Computed values

We ran HSE06 on Magnéli phase Ti4O7 and found that its ΔEf is -3.15 eV atom⁻¹. Measurements on it find a formation enthalpy of -3404.5 kJ/mol, or -3.2078 eV/atom (single crystal, 298.15 K, 3rd law equilibria).
When Mn2InGe [I4mm] is calculated with r2SCAN, the ΔEf is -0.04 eV atom⁻¹.
When tetragonal Sr2MnO4 [I4/mmm, #139] is calculated with r2SCAN, the ΔEf is -2.77 eV atom⁻¹.
When tetragonal Ti4Os5Al [P4/mmm, #123] is calculated with r2SCAN, the ΔEf is -0.76 eV atom⁻¹.
When AlSiCN [P3m1] is calculated with r2SCAN, the ΔEf is -0.93 eV atom⁻¹.
When tetragonal Pt2SeS [P-4m2, #115] is calculated with HSE06, the ΔEf is -0.55 eV atom⁻¹.
We ran r2SCAN on orthorhombic NbRh5 [Cmmm, #65] and found that its ΔEf is -0.38 eV atom⁻¹.
We ran r2SCAN+U+rVV10 on triclinic Zn5O2(AsO4)2 [P-1, #2] and found that its ΔEf is -1.59 eV atom⁻¹.
We ran r2SCAN+rVV10 on triclinic NaYCl4 [P-1, #2] and found that its ΔEf is -2.52 eV atom⁻¹.
When monoclinic Na2LiAlF6 [P2_1/c, #14] is calculated with r2SCAN, the ΔEf is -3.44 eV atom⁻¹.
We ran r2SCAN+rVV10 on beta-MgSO4 and found that its ΔEf is -2.17 eV atom⁻¹. In experiments on MgSO4 (Pnma), the formation enthalpy is -1290 kJ/mol (powder, 298.15 K, HCl solution calorimetry by Ko and Daut).
We ran r2SCAN+U on orthorhombic Ca2Pb2CuFeO6 [Pnc2, #30] and found that its ΔEf is -1.93 eV atom⁻¹.
We ran r2SCAN+U on orthorhombic ZnV3O7 [Pnma, #62] and found that its ΔEf is -2.29 eV atom⁻¹.
We ran HSE06 on hexagonal InGaO3 and found that its ΔEf is -1.79 eV atom⁻¹.
When trigonal K3V3O8 [P-3m1, #164] is calculated with r2SCAN+U, the ΔEf is -2.45 eV atom⁻¹.
When orthorhombic Cs2PtAs2 [Cmcm, #63] is calculated with r2SCAN, the ΔEf is -0.66 eV atom⁻¹.
We ran r2SCAN on tetragonal La2Mn2O3S2 [I4/mmm, #139] and found that its ΔEf is -2.59 eV atom⁻¹.
We ran r2SCAN+U on triclinic LiV4O10 [P1, #1] and found that its ΔEf is -2.33 eV atom⁻¹.
We ran r2SCAN on orthorhombic TiIrZn [Pnma, #62] and found that its ΔEf is -0.62 eV atom⁻¹.
When alpha-LiAlO2 [R-3m, #166] is calculated with r2SCAN, the ΔEf is -2.97 eV atom⁻¹. Measurements on LiAlO2 (phase not stated) find a formation enthalpy of -284.5 kcal/mol.
We ran r2SCAN+rVV10 on HgCd4Te5 [R3m] and found that its ΔEf is -0.44 eV atom⁻¹.
We ran r2SCAN on Zr3TaGa2N2 [P3m1] and found that its ΔEf is -1.10 eV atom⁻¹.
We ran r2SCAN on calcite-type FeBO3 [R-3c, #167] and found that its ΔEf is -2.12 eV atom⁻¹.
When orthorhombic CrRh5 [Cmmm, #65] is calculated with r2SCAN, the ΔEf is -0.10 eV atom⁻¹.
We ran r2SCAN on tetragonal Sr3Ni2H9 [I4/mmm, #139] and found that its ΔEf is -0.48 eV atom⁻¹.
When Fe9O10 [P-1] is calculated with r2SCAN+U, the ΔEf is -1.47 eV atom⁻¹.
We ran r2SCAN on orthorhombic YPt2 [Imma, #74] and found that its ΔEf is -1.09 eV atom⁻¹.
When protoenstatite (MgSiO3) is calculated with r2SCAN, the ΔEf is -3.06 eV atom⁻¹. Measurements on it find a formation enthalpy of -3087.9 kJ/mol for Mg2Si2O6 (protoenstatite, 298 K).
We ran r2SCAN on Sr5Si2Bi [I4/mcm] and found that its ΔEf is -0.71 eV atom⁻¹.
When rhombohedral Th2Fe17 [R-3m, #166] is calculated with r2SCAN, the ΔEf is 0.01 eV atom⁻¹.
When double perovskite Ca2ScTaO6 is calculated with r2SCAN, the ΔEf is -3.50 eV atom⁻¹.
When hexagonal Eu2IrGa3 [P6_3/mmc, #194] is calculated with r2SCAN, the ΔEf is -0.69 eV atom⁻¹.